Computed values

Crystal	Symmetry	System	Theory	Remark	Calculated smallest direct gap [eV]	measured
high-temperature clinoenstatite (MgSiO₃)	-	(001) face, film 4.9 angstroms in thickness	HSE06@PBE	-	5.131	bulk MgSiO3 (enstatite, Pbca): band gap = 8.8 eV (300 K, normal-incidence specular reflectance)
Ge₃Si(11-20) surface	P3m1	film thickness: 11.9 Å, termination: H	PBEsol	-	1.062	-
InGaS₃	R3c	-	PBE	doubtful: the gap is so narrow that the bands may be crossed or inverted	0.292	InGaS3 (P61): band gap = 2.73 eV (imaging spectroscopic ellipsometry)
InGaAl₂N₄	P3m1	-	HSE06@PBE	-	2.315	-
InGaSe2	R3m	sheet, 1 layer	GLLB-SC	-	2.756	-
Al₅P₂As₃(010) surface	Cm	film 7.9 angstroms in thickness	PBE	-	1.450	-
KCdSb(100) surface	P4/nmm	film 9.6 angstroms in thickness	r2SCAN	-	0.790	-
InGa₂P₃(110) surface	Cmc2₁	film 3.9 angstroms in thickness	HSE06@PBE	-	3.090	-
ScInN₂(110) surface	P4/mmm	film 6.8 angstroms in thickness	HSE06	-	1.596	-
double perovskite Cs₂AgInF₆(110) surface	-	film 6.4 angstroms in thickness	PBEsol	-	2.531	-
ZrTiO₄(001) surface	P2/c	film 7.6 angstroms in thickness	HSE06	-	4.039	bulk ZrTiO4 (alloy, Pbcn): band gap = 3.65 eV (diffuse reflectance at room temperature)
ZrPCl	P3m1	-	WC	-	1.865	-
cotunnite-type CaH₂(010) surface	Pnma	film 5.4 angstroms in thickness	HSE06@PBE	-	4.460	-
TiGe₂O₆(001) surface	C2	film 5.8 angstroms in thickness	LAK	-	3.185	-
GaVS₄(110) surface	Cmcm	film 5.6 angstroms in thickness	PBE	-	0.904	-
In2SeS	P63mc	-	HSE06@PBE	-	1.219	-
TiS₂	I-42d	-	HSE03	-	2.455	-
Sn(110) surface	Ia-3	film thickness: 5.6 Å, termination: H	vdW-DF2	-	0.947	bulk Sn (α, Fd-3m): band gap = 0.0 eV (0 K)
3R-CuInO₂(11-20) surface	-	film 8.3 angstroms in thickness	revPBE	-	0.344	-
CaSnO₃(001) surface	Pnma	film 8.4 angstroms in thickness	LDA	-	1.140	-
beta-Si₃N₄(0001) surface	-	film 7.3 angstroms in thickness	HSE06@PBE	-	3.263	bulk Si3N4 (c (cubic), Fd-3m): band gap = 4.8 eV
LaTaO₄(110) surface	C2/m	film 7.7 angstroms in thickness	PBEsol	-	4.278	-
Sc₂InN₃(001) surface	Immm	film 14.5 angstroms in thickness	LDA	-	0.312	-
α-SnO	-	sheet, 2L	r2SCAN+D3(BJ)	-	2.518	bulk SnO (P4/nmm): smallest direct gap = 2.5 eV